Calculated properties

Compound	Space group	Case	Theory	Remark	Magnetic moment per atom [μ_B/atom]	measured
monoclinic IrMo2TiO8	P2/m	-	RPBE	-	0.0	-
monoclinic NiCo4Fe2(100) surface	C2/m	14.9 Å film	DFT-PBEsol	-	1.8	-
V2ZrHfS3Se5	-	two-dimensional structure	DFT (LDA)	-	0.1	-
MnFe2	P-3m1	(0001) surface, 7.3 Å film	DFT-PBE	doubtful	1.3	-
tetragonal CoCuBaAs2(100) surface	I-4m2	4.1 Å film	DFT-PBE	-	0.0	-
B2 FeCo(110) surface	Pm-3m	9.9 Å film	DFT-PBE	-	2.2	-
rhombohedral GeCrTe3	R-3	two-dimensional structure, 1 layer	LDA+U	-	0.6	-
TiVMo2O8	P-1	-	DFT-PBEsol	-	0.0	-
NiCu	P-6m2	-	optB86b-vdW	-	0.0	-
hexagonal CuCo(11-20) surface	P-6m2	7.5 Å film	DFT-PBEsol	-	0.8	-
Fe2MgO3	-	(001) surface slab, about 13 Å thick, with Ni for the outermost Fe	WC	-	0.9	-
Co2Fe	-	(0001) surface slab, about 12 Å thick ({111} on the underlying cubic axes), with Pd for the outermost Co	DFT-PBEsol	-	1.6	-
hcp Ni(0001) surface	P63/mmc	10.2 Å film	DFT-PBE	-	0.6	-
hexagonal MnSb(10-10) surface	P63/mmc	13.8 Å film	DFT-r2SCAN	-	1.7	-
hexagonal CoRh(11-20) surface	P-6m2	7.8 Å film	DFT-PBEsol	-	1.3	-
Cr2AsSb	Pmn21	(100) surface, 3.6 Å film	DFT (LDA)	-	1.4	-
weberite-type GaNiNa2F7	-	-	DFT-PBEsol	not the ground state	0.2	-
tetragonal AlCuCoW(110) surface	P4mm	3.9 Å film	r2SCAN+rVV10	-	0.3	-
Cu2Sb-type AlMnGe	-	-	vdW-DF2	-	0.7	saturation moment per atom = 0.567 μB (Cu2Sb type)
cubic NiO	Fm-3m	-	DFT-PBE	doubtful	0.8	-
orthorhombic PdPtFe2(110) surface	Pmmm	6.5 Å film	DFT-PBEsol	-	1.7	-
orthorhombic VGeO4	Cmmm	-	DFT-PBEsol	-	0.2	-
MnSn2	I4/mcm	(101) surface, 6.2 Å film	DFT-PBEsol	-	0.8	-
hexagonal PdMnGe	P-62m	-	DFT (LDA)	-	1.1	net moment = 1.17 μB/atom (at 6 K)